{"formula": "Li4Sr2CaSi2N6", "sg": "Cm", "xc": "DFT (r2SCAN)", "G [GPa]": 53, "Young's modulus E [GPa]": 129}
{"formula": "cubic Fe2 Mn1 Si1", "sg": "Fm-3m, #225", "case": "(331) slab", "xc": "DFT (r2SCAN)", "vacuum work function [eV]": 4.24}
{"formula": "tetragonal As1 In2 Li1 Te2", "sg": "P-4m2, #115", "xc": "r2SCAN+rVV10", "V/N [Å^3/atom]": 30.9}
{"formula": "monoclinic O6 S1 Y2", "sg": "C2/c, #15", "xc": "DFT (r2SCAN)", "K0 [GPa]": 132}
{"formula": "Mg24Pt16Zn9", "sg": "R3m", "xc": "DFT (r2SCAN)", "E_f [eV atom⁻¹]": -0.69}
{"formula": "hexagonal F5 P1", "sg": "P63/mmc, #194", "xc": "r2SCAN+rVV10", "E_f [eV atom⁻¹]": -2.83}
{"formula": "monoclinic O8 Ru3 Sr2", "sg": "C2/m, #12", "xc": "DFT (r2SCAN)", "theoretical minimum direct band gap [eV]": 0.54}
{"formula": "orthorhombic B2 C3 Sc3", "sg": "Cmmm, #65", "xc": "DFT (r2SCAN)", "magnetic moment per atom [μB per atom]": 0.00}
{"formula": "rhombohedral C8 Pd1 Sb8 Zr12", "sg": "R-3m, #166", "xc": "DFT (r2SCAN)", "G [GPa]": 45, "Young's modulus E [GPa]": 116}
{"formula": "hexagonal Cu3 Mg2 Si1", "sg": "P63/mmc, #194", "case": "(10-10) slab", "xc": "DFT (r2SCAN)", "E_surf [J/m2]": 1.33}
{"formula": "tetragonal La1 Os1 Ru1 Si2", "sg": "I-4m2, #119", "case": "(001) slab", "xc": "DFT (r2SCAN)", "vacuum work function [eV]": 2.02}
{"formula": "trigonal B5 Cd1 Ti3", "sg": "P-3m1, #164", "xc": "DFT (r2SCAN)", "magnetic moment per atom [μB per atom]": 0.00}
{"formula": "hexagonal Bi1 Li1 Sr4 Te3", "sg": "P63/mmc, #194", "xc": "r2SCAN+rVV10", "volumetric mass density [g/cm3]": 5.07, "energy relative to the most stable decomposition products [meV per atom]": 9, "cohesion energy [eV atom⁻¹]": 3.84}
{"formula": "rhombohedral F6 S1 Sn4", "sg": "R3, #146", "xc": "r2SCAN+rVV10", "K0 [GPa]": 25}
{"formula": "CsMgP", "sg": "P4/nmm", "xc": "DFT (r2SCAN)", "theoretical band-gap energy [eV]": 1.69}
{"formula": "hexagonal Be5 N4 Ti1", "sg": "P63/mmc, #194", "xc": "DFT (r2SCAN)", "V/N [Å^3/atom]": 7.2}
{"formula": "orthorhombic Mo1 N2 P2 W1", "sg": "Pmc21, #26", "xc": "hybrid DFT (HSE06)", "magnetic moment per atom [μB per atom]": 0.00}
{"formula": "rhombohedral Ca5 In2 Te6", "sg": "R-3m, #166", "xc": "DFT (r2SCAN)", "V/N [Å^3/atom]": 32.5}
{"formula": "monoclinic Cu8 Gd1 Mg3 Se12 Si3 Te4 V1", "sg": "Pm, #6", "xc": "DFT (r2SCAN)", "V/N [Å^3/atom]": 23.4}
{"formula": "monoclinic La1 O4 Ta1", "sg": "P21, #4", "experiment": "La1 O4 Ta1 (P21/c): highest zone-centre phonon = 832 cm⁻¹ (polycrystal, 97.5% dense, infrared reflectivity fit)", "xc": "DFT (r2SCAN)", "remark": "without LO-TO splitting", "top zone-centre optical mode [cm⁻¹]": 884}
{"formula": "cubic Be4 Co1 Si1", "sg": "F-43m, #216", "xc": "DFT (PBEsol)", "E_f [eV atom⁻¹]": -0.23}
{"formula": "In30SnMoO32", "sg": "P4mm", "xc": "DFT (r2SCAN)", "E_f [eV atom⁻¹]": -1.51}
{"formula": "Rb11SbTe4", "sg": "I4/m", "xc": "hybrid DFT (HSE06)", "theoretical minimum direct band gap [eV]": 1.29, "theoretical Eg (with SOC) [eV]": 1.14}
{"formula": "orthorhombic C1 O2", "sg": "Cmce, #64", "xc": "r2SCAN+rVV10", "hole self-trapping energy [eV]": 0.02, "energy of the self-trapped hole level above the valence band maximum [eV]": 0.73}
{"formula": "NaSr13Ca27AlP28", "sg": "P3", "case": "no spin", "xc": "LAK", "E_f [eV atom⁻¹]": -1.28}
{"formula": "rhombohedral Bi1 O3 Rb1", "sg": "R-3, #148", "xc": "hybrid DFT (HSE06)", "magnetic moment per atom [μB per atom]": 0.00}
{"formula": "hexagonal B1 O2 Sc3", "sg": "P63/mmc, #194", "xc": "DFT (r2SCAN)", "E_f [eV atom⁻¹]": -2.11}
{"formula": "cubic Al2 C1 Ta3", "sg": "P4132, #213", "xc": "DFT (r2SCAN)", "E_f [eV atom⁻¹]": -0.53}
{"formula": "tetragonal Ba1 O5 Sr2 Ti1", "sg": "P4/ncc, #130", "xc": "r2SCAN+U", "theoretical band-gap energy [eV]": 3.34}
{"formula": "monoclinic S2 Tb1", "sg": "P21/c, #14", "xc": "hybrid DFT (HSE06)", "remark": "4f levels left out", "theoretical minimum direct band gap [eV]": 1.86, "theoretical Eg (with SOC) [eV]": 1.03}
{"formula": "Cd2(SH)SBr", "sg": "P21/m", "xc": "r2SCAN+rVV10", "magnetic moment per atom [μB per atom]": 0.00}
{"formula": "trigonal C1 N3 Na1 W3", "sg": "P-3m1, #164", "xc": "DFT (r2SCAN)", "E_f [eV atom⁻¹]": -0.52}